Computed values

r2SCAN run on GeSi₃ in I4̄2d, (101) facet finished: surface energy γ = 1.50 J/m^2
r2SCAN+rVV10 run on Ti₃Ru₂OsP₃ in Cm, (211̄) facet finished: surface energy γ = 2.27 J/m^2
r2SCAN run on MoReSi₂ in P2₁, (100) facet finished: electron work function = 4.60 eV
r2SCAN run on Ag₂CdO₄ in I4₁/amd finished: r2SCAN-calculated ε_inf = 6.84
r2SCAN run on TaNbNi₈ in P4/m, (100) facet, spin polarization neglected finished: surface energy γ = 2.70 J/m^2
an independent-particle absorption spectrum (r2SCAN, shifted to HSE06's gap) run on TiMo₆S₈ in P1 finished: long-wavelength birefringence in the independent-particle approximation = 0.382, spread of the absorption onset energy E_onset between polarisations = 0.03 eV, zero-frequency IPA refractive index n(0) = 4.61, independent-particle electronic dielectric constant = 21.21, photovoltaic efficiency limit for an absorber thickness of 100 nm = 23.3 %, theoretical optical absorption edge minus bandgap = 0.10 eV
r2SCAN run on Zr₃BN in Cmcm finished: density = 6.60 g/cm³, decomposition energy ΔEd (compound minus competing phases) = 74 meV atom⁻¹, E_coh = 6.68 eV per atom, total density of states (TDOS) at EF = 0.54 per eV per atom
r2SCAN run on gallium(III) nitride in P4₂/mnm finished: heat of formation = -0.58 eV per atom; vs experimental value: GaN (P63mc): formation enthalpy -160 kJ/mol (298 K, thermochemical tables)
r2SCAN run on CuB₃SeS₃ in C2/m finished: heat of formation = -0.35 eV per atom
HSE06 run on CAsOF₇ in Cm finished: theoretical Eg^dir = 7.74 eV
perturbation theory (r2SCAN) run on LiInSb₄ in F222, temperature: 600, bands: hse06, carriers: electrons, doping: 19 finished: high-frequency dielectric constant used as input to AMSET = 15.5
r2SCAN run on Ir₅Sn₆Bi in I4mm finished: density = 12.82 g/cm³, decomposition energy ΔEd (compound minus competing phases) = 32 meV atom⁻¹, E_coh = 5.00 eV per atom, total density of states (TDOS) at EF = 0.14 per eV per atom
r2SCAN run on MoBSe in P-3m1 finished: heat of formation = -0.49 eV per atom
r2SCAN+rVV10 run on KIn5Te6 in P-3m1 finished: total magnetic moment per atom = 0.00 μB per atom
r2SCAN run on ZrTa₂C₃ in Immm finished: superconducting gap variation over the Fermi surface (r2SCAN) = 30 %, clean-limit coherence length (r2SCAN) = 102 nm, r2SCAN London penetration depth λL in the clean limit = 38 nm, λ⟨ω²⟩ (r2SCAN) = 1228 meV², Allen-Dynes logarithmic average frequency ωln calculated with the r2SCAN functional = 24.5 meV
r2SCAN+U run on MgVO₂ in P4/mmm, (110) facet finished: surface energy γ = 1.23 J/m^2